First-principles data

* Ga2BP3 (P3m1): PET-OMat-S (machine-learned potential) minimum optical phonon frequency ω_min at the Γ point (imaginary modes negative) 73.96 1/cm
* ZrPd3Au2 (Cmmm), -1% isotropic strain within the (001) plane: LAK electronic density of states near the Fermi level (within about 0.2 eV) 0.334 states/eV per atom
* shirokshinite (KNaMg2Si4O10F2), uniaxial [100] strain of -4.5%: r2SCAN strain-induced change in total energy 16.70 meV/atom, uniaxial stress (tension positive) -9.569 GPa
* HfZr3Hg2 (P4mm): r2SCAN+SOC electronic density of states near the Fermi level (within about 0.2 eV) 0.826 states/eV per atom
* wolframite-type MgMoO4 (P2/c), -2.4% isotropic strain within the (001) plane: HSE06 theoretical direct gap Eg,dir 3.981 eV; vs expt.: unstrained MgMoO4 (C2/m): band gap = 4.97 eV (single crystal, optical absorption edge)
* LiRuF6 (P312), +2.4% biaxial strain in (0001), no Poisson relaxation: r2SCAN-L total magnetic moment per atom 0.38 Bohr magnetons per atom
* Mg3Rh2PdIn3 (P-62m): vdW-DF-C09 electronic density of states near the Fermi level (within about 0.2 eV) 0.464 states/eV per atom
* GeO (Fm-3m): PBEsol theoretical E_gap 0.00 eV
* Ti3Ir2NiSi3 (P-62m): PBEsol formation energy -0.83 eV atom⁻¹
* Pb4Hg2Se2TeS3 (C2): PBEsol density ρ 8.190 g/cc, mean nearest-neighbour distance 2.753 Å, lattice parameter along the a axis 4.175 Å, b 22.03 Å, c 7.108 Å, conventional unit-cell parameter β 90.01 °
* CdAlAsTe (R3m): LDA directional harmonic mean hole mass ⟨1/mh*⟩⁻¹ 0.147 mₑ
* BaAg2Se2 (I4/mmm): WC volume 24.0 Å³ per atom
* ScCo2Sn (Fm-3m), at a pressure of 10 GPa: PBEsol (remark: without LO-TO splitting) highest phonon wavenumber at q = 0 (without LO–TO splitting) 291 1/cm
* VAu3 (I4/mmm): PBEsol (remark: not the ground state) electronic density of states near the Fermi level (within about 0.2 eV) 1.093 states/eV per atom, mean carrier speed at the Fermi energy 2.180 10⁵ m/s, degree of spin polarisation around EF 56.13 %, Hill shear modulus 45.84 GPa, E_VRH 126.0 GPa, single-crystal elastic constant C11 209.2 GPa
* Hf2Zr3Ga (P4/mmm): PET-OMat-S (machine-learned potential) volume 21.7 Å³ per atom
* In4NAs3 (R3m), -0.8% isotropic strain within the (0001) plane: PBEsol (remark: without LO-TO splitting) highest phonon wavenumber at q = 0 (without LO–TO splitting) 486 1/cm
* Ir2PdAl3 (P4/mmm), constrained to the Ir2PdGa3 lattice: r2SCAN+SOC electronic density of states near the Fermi level (within about 0.2 eV) 0.178 states/eV per atom
* RuGa2 (Fddd), at a pressure of 1.5 GPa: revPBE0 theoretical E_gap 1.25 eV; vs expt.: RuGa2 (Fddd) at ambient pressure: band gap = 0.36 eV (polycrystal, 95% dense, Arrhenius fit of resistivity above 500 K)
* SnPbSi2O8 (Cmm2): PBEsol directional harmonic mean hole mass ⟨1/mh*⟩⁻¹ 1.605 mₑ, Hill shear modulus 108.0 GPa, E_VRH 276.5 GPa, ν_VRH 0.280, polycrystalline longitudinal sound velocity 7.177 km/s, polycrystalline transverse sound velocity 3.969 km/s
* Ba2RuCuN (P4/mmm): MACE-MPA-0 (machine-learned potential) formation energy -0.10 eV atom⁻¹
* SnS2 (Fd-3m), uniaxial [001] strain of -3.6%: CHGNet 0.3.0 (machine-learned potential) (remark: without LO-TO splitting) highest phonon wavenumber at q = 0 (without LO–TO splitting) 297 1/cm; vs expt.: unstrained SnS2 (P-3m1): highest zone-centre phonon = 339 cm⁻¹ (single crystal, room-temperature far-infrared reflectivity)
* LiNbO2 (P63/mmc), +0.8% biaxial strain in the (11-20) plane: PBEsol (remark: without LO-TO splitting) highest phonon wavenumber at q = 0 (without LO–TO splitting) 698 1/cm
* CaHfIr2Al (I-4m2): HSE12s minimum optical phonon frequency ω_min at the Γ point (imaginary modes negative) 107.2 1/cm
* wolframite InTaO4 (P2/c): r2SCAN+SOC theoretical E_gap 4.25 eV